First-principles data

When hafnium germanate (space group I41/a, no. 88) is calculated with an optimally tuned hybrid (PBE-based), the tuned SR EXX fraction is 27.3 % and the WF spread Ω for the orbital used to tune the hybrid is 1.02 Å².
We ran r2SCAN on NaTi2Cl6 (space group P-31m, no. 162) and found that its computed minimum direct energy gap is 0.59 eV.
We ran r2SCAN+rVV10 on ordered Mg0.5Cd0.5GeP2 (space group I-4, no. 82) and found that its formation energy E_f of the most favorable swap defect between two different elements is 0.02 eV.
We ran r2SCAN+rVV10 on CdZn2O3 (space group Cmc21) and found that its modulus of rigidity is 29 GPa and its Young modulus is 82 GPa.
When Y6BiO12 (space group R-3, no. 148) is calculated with r2SCAN, the E_form is -3.25 eV atom⁻¹.
We ran r2SCAN+U+rVV10 on cubic barium titanate (space group Pm-3m, no. 221) and found that its E_form is -3.44 eV atom⁻¹. Measurements on BaTiO3 (P4mm) find a formation enthalpy of -1659.8 kJ/mol (298 K).
We ran r2SCAN+rVV10 on ThSiSe (space group I4/mmm, no. 139) and found that its {001} Wulff area fraction is 48.2 %.
When Ag2ZnSnS4 (space group I-4) is calculated with r2SCAN, the modulus of rigidity is 17 GPa and the Young modulus is 47 GPa.
When LiSbS (space group P4/nmm) is calculated with HSE06+D3, the V/N is 21.3 Å³ per atom.
We ran r2SCAN on the Co_i defect in thortveitite-type scandium pyrogermanate (space group C2/m, no. 12) and found that its ΔV_rel(Co_i) is 7.3 Å3 and its Δμ_tot of the cell upon incorporation of a single Co atom is 3 μB.
We ran r2SCAN+rVV10 on Hf3CuGa3 (space group C2/m, no. 12) and found that its V/N is 17.2 Å³ per atom.
We ran r2SCAN on YMnAl (space group Imma) and found that its E_form is -0.38 eV atom⁻¹.
When CdGeO3 (space group C2/c) is calculated with HSE06, the computed minimum direct energy gap is 3.48 eV, the mass per unit volume is 5.86 g/cc and the decomposition energy (negative if stable) is 1 meV/atom. In experiments on CdGeO3 (C2/c), the density is 5.7 g/cm³ (diopside type, direct density measurement).
We ran the study of adsorption in HSE06 (starting from r2SCAN's structures) on the (114) Ir4Zn3Si surface (space group I4/mmm, no. 139) and found that its hydrogen adsorption energy calculated with the HSE06 hybrid functional is -0.81 eV, its CO adsorption energy (HSE06) is -2.514 eV and its atomic hydrogen adsorption energy minus CO adsorption energy with the HSE06 hybrid functional is 1.71 eV.
We ran r2SCAN on Ir7Sn4B3 (space group P63/m, no. 176) and found that its E_form is -0.30 eV atom⁻¹.
When the (111) surface of Pd6InBi (space group P4/mmm) is calculated with r2SCAN, the work function Φ is 4.46 eV.
When Na2PdO2 (space group Immm, no. 71) is calculated with HSE06, the computed minimum direct energy gap is 3.77 eV.
We ran r2SCAN on the (10-14) KScS2 surface (space group R-3m, no. 166) and found that its E_surf is 0.38 J/m2.
We ran r2SCANh on Cs2K2TeO5 (space group P42/mnm, no. 136) and found that its net magnetization is 0.00 μB/atom.
We ran r2SCAN on the (10-2) ordered CaZr0.5Ti0.5GeO5 surface (space group P-1, no. 2) and found that its E_surf is 1.00 J/m2.
We ran RPBE on the (110) Mn5Co3 surface (space group P4/mmm, no. 123) (slab: large) and found that its RPBE ΔE_ads(*O) is -0.892 eV.
When Mn3As (space group Cmcm, no. 63) (double counting: fixed, kelvin: 600) is calculated with r2SCAN+DMFT at 600 K with a fixed double counting, the magnetic-ion PDOS normalized to the total DOS at the poorer DMFT gap edge (0 when the gap is absent or determined by a wide band) is 0.00 %.
When Sc7Rh2Te2 (space group Imm2, no. 44) is calculated with r2SCAN+rVV10, the modulus of rigidity is 36 GPa and the Young modulus is 95 GPa.
When GaAl2P3 (space group Cc) is calculated with HSE06, the V/N is 20.5 Å³ per atom.
When terbium thiophosphate (space group I41/acd, no. 142) is calculated with HSE06, the V/N is 23.1 Å³ per atom. Experimentally, TbPS4 (I41/acd) has a volume of 22.71 Å³/atom (diffraction).
We ran r2SCAN0 on Ca26CdO27 (space group Fm-3m) and found that its net magnetization is 0.00 μB/atom.
We ran r2SCAN on Fe2Co4GaSi (space group R-3m, no. 166) and found that its net magnetization is 1.38 μB/atom.
When ZnAu2F8 (space group P21/c, no. 14) is calculated with HSE06, the computed minimum direct energy gap is 4.00 eV and the computed Eg^SOC is 3.85 eV.
When CaRh2Si (space group P63/mmc) is calculated with r2SCAN, the V/N is 16.7 Å³ per atom.
When SrLuCuS3 (space group Cmcm, no. 63) is calculated with r2SCAN, the E_form is -1.92 eV atom⁻¹.
We ran r2SCAN on InSb3F18 (space group P-3c1) and found that its mass per unit volume is 4.38 g/cc, its decomposition energy (negative if stable) is -23 meV/atom and its cohesion energy is 3.67 eV atom⁻¹.
We ran RPBE on Zr2Ti2GaC3 (space group P63/mmc, no. 194) (compare: mixture) and found that its DFT-RPBE band gap energy Eg is 0.00 eV.